Computed values

PBEsol run on GaIn₃SeTe₃ in #71, +1.6% uniaxial deformation along [100] finished: cell volume per atom = 27.3 Å^3/atom
PBEsol run on TaNb5AsP5 in Cm finished: shortest Nb–X distance (X in the first shell) = 2.513 Å, longest Nb bond length in the first coordination shell = 2.591 Å
PBEsol+D3(BJ) run on Ga6Al2TeSe7 in P3m1, +1% biaxial strain in the (10-10) plane (remark: doubtful) finished: average electron effective mass = 0.45 m_e
LDA run on TiAgCoAl intermetallic in #99 finished: net magnetic moment μ = 0.00 μB per atom
PBE run on Hf3SnO8 in Pmm2 finished: cell volume per atom = 11.4 Å^3/atom
PET-OMat-S (machine-learned potential) run on FeCo₃ intermetallic in #47 finished: ΔH_f = 0.02 eV per atom
PBE run on lithium gallium aluminum oxide (Li₂GaAlO₄) in #12 finished: calculated VBM–CBM gap = 4.79 eV
PET-OMat-S (machine-learned potential) run on TiRuO4 in Cmmm, +3% biaxial strain in the (100) plane finished: E_strain = 32.10 meV per atom, mean biaxial stress (tension positive) = 14.76 GPa
LDA run on Pb2BiTaS6 in C2/m finished: calculated lowest direct bandgap = 0.583 eV
LDA run on ZrCoBi in F-43m finished: minimum optical phonon frequency ω_min at the Γ point (imaginary modes negative) = 183.3 cm⁻¹
LDA run on cesium lead bromide (CsPbBr₃) in #140 finished: cell volume per atom = 37.1 Å^3/atom; vs measured: CsPbBr3 (Pnma): volume 39.83 Å³/atom (diffraction)
rigid-ion Morse (force field) run on O₄SiZr in #38 finished: cell volume per atom = 24.4 Å^3/atom; vs measured: O4SiZr (I41/amd): volume 10.99 Å³/atom (diffraction)
SevenNet-l3i5 (machine-learned potential) run on calcium zinc oxide (CaZnO₂) in #160 finished: elastic stiffness coefficient c44 = 11.97 GPa, polycrystalline Poisson's ratio ν (Hill average) = 0.396
PET-OMAD-S (machine-learned potential) run on In₆P₅Sb in #8, -1% uniaxial deformation along [100] finished: E_strain = 0.410 meV per atom, uniaxial normal stress (compression negative) = -0.486 GPa
LDA run on defect chalcopyrite Al₂HgTe₄, external pressure of 4 GPa finished: hole effective mass (harmonic mean over directions) = 0.221 m_e
r2SCAN run on titanium platinum selenide (TiPtSe₄) in #10 (remark: doubtful: it includes the strain energy of another functional's geometry) finished: ΔH_f = -0.77 eV per atom
HSE06@PBE run on HLiO in #129 finished: calculated lowest direct bandgap = 6.149 eV
PBE run on EuSSeTl in #160, lattice fixed to that of YbTlSSe finished: calculated VBM–CBM gap = 0.00 eV
PBEsol run on MgHfN2 in I-42d finished: cell volume per atom = 13.9 Å^3/atom
LDA run on S₅Ta₃Te, freestanding sheet, biaxial strain ε_∥ = +1% (remark: doubtful) finished: work function Φ = 5.45 eV
SevenNet-0 (machine-learned potential) run on cubic CaO₃Zr in #221 finished: cell volume per atom = 14.4 Å^3/atom; vs measured: volume 12.99 Å³/atom (diffraction)
MACE-MPA-0 (machine-learned potential) run on niobium manganese boride (NbMnB₄) in #47 finished: cell volume per atom = 8.7 Å^3/atom
PBEsol run on V2SnSiH2 in Pmm2, on the lattice of V2SnGeH2 finished: electronic density of states near the Fermi level (within about 0.2 eV) = 0.506 states/eV per atom
SCAN run on AuZn₄Al₅ intermetallic in #8 (remark: doubtful: it includes the strain energy of another functional's geometry) finished: ΔH_f = -0.06 eV per atom
rSCAN run on ZrTe2, sheet, -0.75% biaxial strain in its plane finished: work function Φ = 4.96 eV
r2SCAN run on GdZn2 in P6/mmm, at 3 GPa (remark: doubtful) finished: electronic density of states near the Fermi level (within about 0.2 eV) = 0.605 states/eV per atom
PBEsol run on zirconium aluminum nitride (Zr₃AlN) in #63, ε_biax = -1.5% in the (001) plane, all other strains zero finished: calculated VBM–CBM gap = 0.00 eV
PBEsol run on bismuth vanadium aluminum oxide (BiVAl₂O₆) in #146 finished: ΔH_f = -2.29 eV per atom
PBEsol run on Fe₅Co₂ intermetallic in #69, (001) plane strained biaxially by +2.4% finished: cell volume per atom = 11.3 Å^3/atom
LDA run on hafnium molybdenum sulfide (HfMoS₄) in #187 finished: compression modulus = 60 GPa
PBE run on scandium zirconium hafnium oxide (Sc₂ZrHfO₇) in #36, lattice fixed to that of Sc₂ZrGeO₇ finished: calculated VBM–CBM gap = 2.89 eV
LDA run on AsBIn₄Sb₄ in #166 finished: cell volume per atom = 23.6 Å^3/atom